{"formula": "KAlSi3O8", "sg": "P3", "case": "compare: structure", "xc": "DFT (LDA)", "V0 (LDA) [Å3/atom]": 13.89, "LDA-calculated formation enthalpy ΔHf at 0 K [eV atom⁻¹]": -3.100, "measured": "KAlSi3O8 (orthoclase, C2/m): formation enthalpy = -3.1569 eV/atom"}
{"formula": "CrB-type NiB", "xc": "DFT-PBE", "net magnetization [μB/atom]": 0.00}
{"formula": "FeSc4Al3O12", "sg": "P-6m2", "xc": "DFT-HSE06", "maximum local magnetic moment [Bohr magnetons]": 3.81, "μ_0M_s [T]": 0.00}
{"formula": "LiCoVSiO6", "sg": "C2", "xc": "r2SCAN+U", "remark": "the magnetic order is undecided", "net magnetization [μB/atom]": 0.30}
{"formula": "LiZnN", "sg": "F-43m", "xc": "evGW0", "calculated VBM–CBM gap [eV]": 1.95, "measured": "band gap = 1.91 eV (at an unstated temperature)"}
{"formula": "Ca5S4Br2", "sg": "P-3m1", "xc": "r2SCAN+rVV10", "net magnetization [μB/atom]": 0.00}
{"formula": "ScH2", "sg": "Pnma", "xc": "DFT-PBE", "net magnetization [μB/atom]": 0.00}
{"formula": "VW4C4N", "sg": "P3m1", "xc": "DFT-r2SCAN", "shear modulus [GPa]": 278, "Young modulus [GPa]": 674}
{"formula": "UOF", "sg": "P4/nmm", "xc": "DFT-r2SCAN", "crystal density [g/cc]": 9.67, "E_coh per atom [eV atom⁻¹]": 6.63}
{"formula": "LiMnSbO4", "sg": "P4/nmm", "xc": "r2SCAN+U", "maximum local magnetic moment [Bohr magnetons]": 4.10, "μ_0M_s [T]": 0.00, "min(E_non-FM) − EFM [meV per magnetic atom]": -129}
{"formula": "TaSbO4F2", "sg": "I212121", "xc": "DFT-r2SCAN", "crystal density [g/cc]": 4.66, "E_coh per atom [eV atom⁻¹]": 5.41}
{"formula": "UCoC2", "sg": "P4/nmm", "xc": "DFT-r2SCAN", "crystal density [g/cc]": 12.07, "formation energy with respect to competing phases [meV/atom]": 29, "E_coh per atom [eV atom⁻¹]": 6.52, "density of states at the Fermi energy [per eV per atom]": 0.58}
{"formula": "NaY2CuTe4", "sg": "R3m", "xc": "DFT-HSE06", "calculated VBM–CBM gap [eV]": 1.11}
{"formula": "Sc3TlB", "sg": "Pm-3m", "xc": "DFT-r2SCAN", "net magnetization [μB/atom]": 0.00}
{"formula": "Zr6FeSn2", "sg": "P-62m", "xc": "DFT-r2SCAN", "net magnetization [μB/atom]": 0.00}
{"formula": "VCl2·2H2O", "sg": "C2/m", "xc": "r2SCAN+U+rVV10", "cell volume per atom [Å3/atom]": 12.2}
{"formula": "Ba2AuSbO3", "sg": "I4mm", "xc": "DFT-HSE06", "calculated Eg (direct) [eV]": 0.80}
{"formula": "BeWO4", "sg": "F-43m", "xc": "DFT-r2SCAN", "shear modulus [GPa]": 31, "Young modulus [GPa]": 82}
{"formula": "Cu2P2O7", "sg": "C2/m", "xc": "DFT-r2SCAN", "calculated Eg (direct) [eV]": 1.80}
{"formula": "Mn2NiP", "sg": "P4/nmm", "xc": "r2SCAN+rVV10", "cell volume per atom [Å3/atom]": 11.5}
{"formula": "Cu3PtTe2I3", "sg": "P3m1", "xc": "r2SCAN+rVV10", "E_f [eV atom⁻¹]": -0.25}
{"formula": "PHSF2", "sg": "P21/c", "xc": "r2SCAN+D4", "net magnetization [μB/atom]": 0.00}
{"formula": "Ca3GeO", "sg": "Pnma", "xc": "DFT-PBE", "E_f [eV atom⁻¹]": -1.56}
{"formula": "NaGdS2", "sg": "R-3m", "xc": "DFT-PBE", "cell volume per atom [Å3/atom]": 23.5, "measured": "volume = 23.16 Å³/atom (293 K, diffraction)"}